First-principles data

According to CHGNet 0.3.0+D3(BJ) (machine-learned potential), an atomically thin sheet of MoTe2 (uniaxial strain of -0.8% in the sheet plane, transverse to the shortest primitive vector) (remark: without LO-TO splitting) has a top optical phonon of 252 cm-1.
At the vdW-DF-cx level, hexagonal MoHfN2 [P-6m2, No. 187] (remark: without LO-TO splitting) shows a top optical phonon of 562 cm-1.
According to MACE-MPA-0 (machine-learned potential), hexagonal FeLiN [P6_3mc, No. 186] (uniaxial [0001] strain of +0.75%) (remark: doubtful: it relaxed to a cell whose proportions differ from the given one's by over 8%; without LO-TO splitting) has a top optical phonon of 433 cm-1.
According to DFT (PBE), KBa3Ru2O9 [P63/mmc] (remark: without LO-TO splitting) has a top optical phonon of 748 cm-1.
At the DFT (PBEsol) level, hexagonal NiTe [P6_3/mmc, No. 194] (at the lattice parameters of CrTe) (remark: without LO-TO splitting) shows a top optical phonon of 103 cm-1.
According to DFT-LDA, orthorhombic Sn2Cs2Br3I3 [Pmmm, No. 47] (remark: without LO-TO splitting) has a top optical phonon of 120 cm-1.
When NbYO4 (M fergusonite (monoclinic), C2/c) is measured, the highest zone-centre phonon is 815 cm⁻¹ (powder, Raman-active modes only, Raman spectroscopy). According to MACE-MPA-0 (machine-learned potential), monoclinic NbYO4 [P2_1, No. 4] (remark: without LO-TO splitting) has a top optical phonon of 721 cm-1.
At the DFT-LDA level, rhombohedral InSbSe2Te [R3m, No. 160] (remark: without LO-TO splitting) shows a top optical phonon of 189 cm-1.
At the Tersoff (force field) level, monoclinic Ge11Si [Cm, No. 8] (remark: without LO-TO splitting) shows a top optical phonon of 421 cm-1.
In the lab, Si0.5Ge0.5 (diamond-type random alloy, Fd-3m) shows a highest zone-centre phonon of 490 cm⁻¹ (film, 300 K, Raman scattering). At the DFT-LDA level, zinc blende SiGe (uniaxial [111] strain of +1%) (remark: without LO-TO splitting) shows a top optical phonon of 415 cm-1.
According to SevenNet-l3i5 (machine-learned potential), rhombohedral Ga2PAs [R3m, No. 160] (at the lattice parameters of In2PAs) (remark: without LO-TO splitting) has a top optical phonon of 249 cm-1.
In experiments on K2PdCl4 (P4/mmm), the highest zone-centre phonon is 336 cm⁻¹ (vibrational spectroscopy). According to PET-OMAD-S+D3(BJ) (machine-learned potential), K2PdCl4 [P4/mmm] (remark: without LO-TO splitting) has a top optical phonon of 336 cm-1.
According to PET-OMat-S (machine-learned potential), cubic Co4FeZnS8 [F-43m, No. 216] (remark: without LO-TO splitting) has a top optical phonon of 391 cm-1.
When KBr (Fm-3m) is measured, the highest zone-centre phonon is 115 cm⁻¹ (film, far-infrared transmission). According to PET-OMat-S+D3(BJ) (machine-learned potential), cubic KBr [Fm-3m, No. 225] (at the lattice parameters of RbBr) (remark: without LO-TO splitting) has a top optical phonon of 80 cm-1.
According to PET-OMat-S (machine-learned potential), trigonal SnSi3C2Ge2 [P3m1, No. 156] (remark: without LO-TO splitting) has a top optical phonon of 762 cm-1.
At the DFT (PBE) level, tetragonal GaInTe2 [I4/mcm, No. 140] (+2.4% (001) biaxial strain) (remark: without LO-TO splitting) shows a top optical phonon of 209 cm-1.
According to DFT (PBEsol), Cd2SSe [P4/mmm] (remark: without LO-TO splitting) has a top optical phonon of 199 cm-1.
According to revPBE, tetragonal Cu2NF [P-4m2, No. 115] (remark: without LO-TO splitting) has a top optical phonon of 626 cm-1.
According to DFT (PBE), orthorhombic TaPb2YO6 [Amm2, No. 38] (under uniaxial strain of +4.5% in the [010] direction, other dimensions fixed) (remark: without LO-TO splitting) has a top optical phonon of 767 cm-1.
Measurements on unstrained Ge (4-layer polytype, P63/mmc) find a highest zone-centre phonon of 299 cm⁻¹ (powder, Raman). At the Tersoff (force field) level, hexagonal-diamond Ge (-1.6% (10-10) biaxial strain) (remark: without LO-TO splitting) shows a top optical phonon of 344 cm-1.
At the PET-OMAD-S (machine-learned potential) level, trigonal Ga2ScN3 [P3m1, No. 156] (remark: without LO-TO splitting) shows a top optical phonon of 682 cm-1.
At the DFT (PBEsol) level, monoclinic ZrSe2 [P2_1/c, No. 14] (remark: without LO-TO splitting) shows a top optical phonon of 247 cm-1.
At the DFT-LDA level, BiAs [R3m] (remark: without LO-TO splitting) shows a top optical phonon of 144 cm-1.
At the PET-OMat-S (machine-learned potential) level, tetragonal In8Zr [I4/mmm, No. 139] (remark: without LO-TO splitting) shows a top optical phonon of 121 cm-1.